Bi2Sn3I6 [#164]
functional: HSE06
calculated minimum direct band gap: 0.61 eV

La(CN2)I [#11]
functional: r²SCAN+rVV10
calculated electronic band gap: 3.01 eV

Na5Fe3O8 [#12]
functional: r²SCAN+U
density ρ: 4.01 g/cm^3

β1-NiZn
functional: r²SCAN
formation energy from the elements: -0.24 eV atom⁻¹

Mn2PdAu2 [#139]
functional: r²SCAN
density ρ: 12.57 g/cm^3
energy relative to competing phases: 28 meV/atom
atomisation energy per atom: 3.85 eV atom⁻¹
total density of states (TDOS) at EF: 0.35 per eV per atom

NaInF4 [P2/c]
functional: r²SCAN
V/N: 13.9 A^3/atom

Ti3Mn2Si3 [#63]
functional: r²SCAN
density ρ: 4.87 g/cm^3
energy relative to competing phases: 86 meV/atom
atomisation energy per atom: 4.93 eV atom⁻¹
total density of states (TDOS) at EF: 0.69 per eV per atom

CeCd2F8 [I-42m]
functional: HSE06
calculated electronic band gap: 4.32 eV

9R-BaSiO3
functional: PBE
total magnetic moment per atom: 0.00 μ_B/atom

NaCaCu2P2 [#194]
functional: r²SCAN
incompressibility: 62 GPa

MnPtF6 [#148]
functional: r²SCAN+U+rVV10
density ρ: 5.96 g/cm^3
energy relative to competing phases: -33 meV/atom
experimental value: density 5.64 g/cm³ (LiSbF6 type, powder)

CaMg9O10 [Pmmm]
functional: PBEsol, at 300 K with vibrations
PBEsol volume at room temperature including vibrational effects: 9.99 A^3/atom

BiTeI [R3m]
functional: r²SCAN+rVV10
total magnetic moment per atom: 0.00 μ_B/atom

K2AgP [#63]
functional: HSE06
calculated electronic band gap: 1.82 eV

FeTiO3 [P42/nmc]
functional: r²SCAN+U
calculated electronic band gap: 1.22 eV

InTa3O9 [#5]
functional: HSE06
calculated minimum direct band gap: 4.56 eV
calculated electronic band gap Eg with SOC included: 4.48 eV
density ρ: 8.47 g/cm^3
energy relative to competing phases: 48 meV/atom

Mn3Rh4Sb [#166]
functional: r²SCAN+rVV10
V/N: 14.5 A^3/atom

In2SeS [#160]
functional: r²SCAN
formation energy from the elements: -0.69 eV atom⁻¹

ScNi2Ga [#62]
functional: PBE
V/N: 14.8 A^3/atom
experimental value: ScNi2Ga (Fm-3m): volume 13.67 Å³/atom (diffraction)

ScTeI [#160]
functional: HSE06
calculated electronic band gap: 1.94 eV

Rh16Sn6Si7 [#225]
functional: r²SCAN
total magnetic moment per atom: 0.00 μ_B/atom

MnCrS2 [R3m]
functional: r²SCAN
remark: the magnetic order is undecided
maximum local moment m_max: 4.08 μB
magnetisation μ0M: 0.21 T
abs((N_↑ − N_↓)/(N_↑ + N_↓)) at EF: 100 %

Te2S7 [#5]
functional: r²SCAN+rVV10
total magnetic moment per atom: 0.00 μ_B/atom

KNaLaNbO5 [#129]
functional: r²SCAN+rVV10
total magnetic moment per atom: 0.00 μ_B/atom

AcIn3 [#221]
functional: r²SCAN
shear modulus: 25.3 GPa
elastic modulus (E): 65 GPa

La5OsAl3 [#193]
functional: PBE
V/N: 29.4 A^3/atom

Mn7Ni2Bi8 [#164]
functional: r²SCAN+rVV10
total magnetic moment per atom: 1.54 μ_B/atom

Zr2Fe3Ni [#166]
functional: r²SCAN
formation energy from the elements: -0.21 eV atom⁻¹

Fe6Co9Cu [#123]
functional: r²SCAN
formation energy from the elements: -0.13 eV atom⁻¹

PbSO4 [I-42m]
functional: DD-r²SCANH with spin-orbit coupling
calculated electronic band gap: 6.47 eV

Y3Mn5Ni10 [#183]
functional: r²SCAN+rVV10
formation energy from the elements: -0.20 eV atom⁻¹

La2GaI2 [P-3m1]
functional: vdW-DF-cx
calculated electronic band gap: 0.00 eV